compound	symmetry	functional	remark	result	lab value
tetragonal TiNb₂C (titanium niobium carbide)	#139	DFT (PBE)	-	volume per atom 14.9 A^3/atom	-
monoclinic BeCs₂S₄Si	#5	r²SCAN+rVV10	without LO-TO splitting	highest optical phonon frequency at Γ 605 cm⁻¹	-
TiPN3	Pc	r2SCAN meta-GGA	-	formation energy per atom -0.96 eV per atom	-
monoclinic B₂C₂O₁₁Ta₂	#8	r²SCAN+rVV10	-	net spin moment 0.00 μ_B/atom	-
monoclinic O₅Pb₂Te	#15	HSE06 hybrid DFT	-	volume per atom 14.9 A^3/atom	volume 14.66 Å³/atom (diffraction)
orthorhombic intermetallic Zr₄Nb₅WAl₂	#38	r2SCAN meta-GGA	-	volume per atom 19.3 A^3/atom	-
hexagonal intermetallic ScCo₂Be₃	#191	r2SCAN meta-GGA	-	formation energy per atom -0.22 eV per atom	-
hexagonal CaLaSi₄ (calcium lanthanum silicide)	#191	r2SCAN meta-GGA	-	theoretical density 3.85 g/cm³; ΔE vs. competing phases 69 meV per atom; cohesive energy per atom 4.61 eV per atom; total DOS at the Fermi energy 0.44 per eV per atom	-